Simulation summary

Within r2SCAN+rVV10, In3Te2Se2 in C2/m is found to have a shear modulus of elasticity of 24 GPa and a modulus of elasticity of 62 GPa. Within DFT (PBEsol), Sc5Ge3 in P63/mcm is found to have a bulk elastic modulus of 92 GPa. The (102) surface of Cu2InAlS4 in I-4 was studied in r2SCAN+rVV10, where its surface energy equals 0.79 J/m². Within r2SCAN meta-GGA, SrMg6In6 in Immm is found to have a volume per atom of 24.5 Å³/atom. An interstitial O atom in ordered CdGe0.5Si0.5P2 in I-4 was studied in the study of a defect (r2SCAN, against HSE06's band edges), where its defect formation energy E_f (EF at midgap, most favorable chemical potentials) equals 2.01 eV and its ΔEf of the interstitial (EF at mid-gap, μ of the pure element) equals -2.25 eV. Within r2SCAN meta-GGA, Pt6TaMg in P4/mmm is found to have a total magnetic moment per atom of 0.00 μB per atom. HgLi2SiSe4 in I-42m was studied in r2SCAN+rVV10, where its volume per atom equals 23.6 Å³/atom. CdSmCsTe3 in Cmcm was studied in HSE06+D3, where its heat of formation equals -1.28 eV/atom. The neutral Al vacancy in Al7Pt4Sc3 in C2/m (aluminum-rich environment) was studied in r2SCAN meta-GGA, where its E_form equals 1.97 eV. Within r2SCAN+rVV10, SnLi2TeO6 in Pnn2 is found to have a crystal density of 5.48 g/cm³, an energy relative to competing phases of -12 meV/atom and an E_coh of 4.44 eV/atom. Pr2CoAl4Si2 in I4/mmm (compare: mixture) was studied in RPBE (remark: 4f levels left out), where its volume calculated with the RPBE functional equals 19.79 Å³/atom and its energy of formation E_f at the RPBE level equals -0.563 eV/atom. Within r2SCAN meta-GGA, Y10C3Bi4 in I4/mmm is found to have an elongation of the equilibrium crystal habit of 1, a flatness of the minimum-surface-energy crystal shape of 1.63, an area fraction of the dominant facet family in the Wulff shape of 44 %, a ⟨γ⟩_Wulff of 0.676 J/m², an E_form (5 nm NP) of -0.590 eV/atom and a Wulff shape sphericity Ψ of 0.83. GaCuY in Pnma was studied in r2SCAN meta-GGA, where its shear modulus of elasticity equals 53 GPa and its modulus of elasticity equals 133 GPa. Within HSE06 hybrid DFT, FeN4H10S2O8 in P-1 is found to have a computed Eg (direct) of 4.22 eV. Within HSE06 hybrid DFT, ordered Sn0.25Ge0.5Si0.25 in I-42d is found to have a computed E_gap of 0.97 eV. Be16Hg15CaTe32 in I-4 was studied in HSEsol, where its computed E_gap equals 1.92 eV. Within HSE06 hybrid DFT, NbON in I41md is found to have a computed Eg (direct) of 2.48 eV and a computed SOC-corrected band gap of 2.07 eV. As measured, NbON (P21/c) has a band gap of 2.1 eV (film). Ti2FeO5 in Cmcm was studied in r2SCAN+U (on a learned potential's structures, which DFT didn't relax again where its forces were small, with any size correction from that potential's own relaxations) (remark: here with no correction for the supercell's size), where its 3D percolation barrier for vacancy-mediated O migration equals 1.12 eV. Within r2SCAN+rVV10, CrTe5 in P2/m is found to have a volume per atom of 29.2 Å³/atom. the FeTe2 (2 1 1) surface in Pa-3 was studied in r2SCAN meta-GGA, where its r²SCAN adsorption energy of O equals 0.874 eV, its r2SCAN-calculated adsorption energy E_ads for OOH equals 3.30 eV and its r2SCAN adsorption energy of O relative to that of OOH equals -2.42 eV. spinel Ga2CoO4 was studied in r2SCAN meta-GGA, where its bulk elastic modulus equals 198 GPa. Within r2SCAN meta-GGA, DyBa2SbO6 in Fm-3m is found to have an electron density-of-states effective mass of 0.40 m_0, a hole DOS mass of 7.30 m_0, a minimum CB to CB+1 separation ΔE_min around the CBM of 0.57 eV, a lightest principal electron mass of 0.41 m_0, a heaviest principal electron mass of 0.41 m_0 and a magnitude of the exchange splitting of the conduction band edge of 0.00 eV. Within r2SCAN+rVV10, the (20-21) surface of CaGa2P2 in P63/mmc (remark: may be polar) is found to have a surface energy of 1.09 J/m². Within r2SCAN meta-GGA, the Pt2ErSi2 (1 0 3) surface in I4/mmm is found to have an electron work function of 4.25 eV.